Computed values

At the r²SCAN+rVV10, at 300 K with vibrations level, Na2CdSiSe4 (I-42m) shows a volume at 300 K with vibrations by r2SCAN of 23.97 Å³ per atom. At the r²SCAN, at 300 K with vibrations level, DyMoB4 (Pbam, orthorhombic) shows a volume at 300 K with vibrations by r2SCAN of 10.65 Å³ per atom. At the r²SCAN, at 300 K with vibrations level, TmRh3B2 (P6/mmm, hexagonal) shows a volume at 300 K with vibrations by r2SCAN of 13.04 Å³ per atom. According to r²SCAN, at 300 K with vibrations, SrCdSbH (P4/nmm, tetragonal) has a volume at 300 K with vibrations by r2SCAN of 23.88 Å³ per atom. According to r²SCAN, at 300 K with vibrations, SmNbO4 (P2/c, monoclinic) has a volume at 300 K with vibrations by r2SCAN of 12.94 Å³ per atom. At the r²SCAN+rVV10, at 300 K with vibrations level, rock-salt NbC (Fm-3m, cubic) shows a volume at 300 K with vibrations by r2SCAN of 11.30 Å³ per atom. Experiment gives it a volume of 11.16 Å³/atom (diffraction). According to r²SCAN, at 300 K with vibrations, La2Ir3Al9 (Cmcm, orthorhombic) has a volume at 300 K with vibrations by r2SCAN of 17.62 Å³ per atom. At the r²SCAN, at 300 K with vibrations level, Cu6P2S (I4/mmm, tetragonal) shows a volume at 300 K with vibrations by r2SCAN of 14.05 Å³ per atom. According to r²SCAN, at 300 K with vibrations, ScZrN2 (R-3m, rhombohedral) has a volume at 300 K with vibrations by r2SCAN of 11.82 Å³ per atom. At the r²SCAN, at 300 K with vibrations level, Nd2MgPtO6 (P2_1/c, monoclinic) shows a volume at 300 K with vibrations by r2SCAN of 12.32 Å³ per atom. At the r²SCAN, at 300 K with vibrations level, MoZn9 (P-3m1, trigonal) shows a volume at 300 K with vibrations by r2SCAN of 14.50 Å³ per atom. At the r²SCAN+rVV10, at 300 K with vibrations level, Zr2BN (Cmcm, orthorhombic) shows a volume at 300 K with vibrations by r2SCAN of 12.91 Å³ per atom. According to r²SCAN, at 300 K with vibrations, K3Sm(BO3)2 (Pnma, orthorhombic) has a volume at 300 K with vibrations by r2SCAN of 15.16 Å³ per atom. At the r²SCAN, at 300 K with vibrations level, DyOsB2 (Pnma, orthorhombic) shows a volume at 300 K with vibrations by r2SCAN of 12.49 Å³ per atom.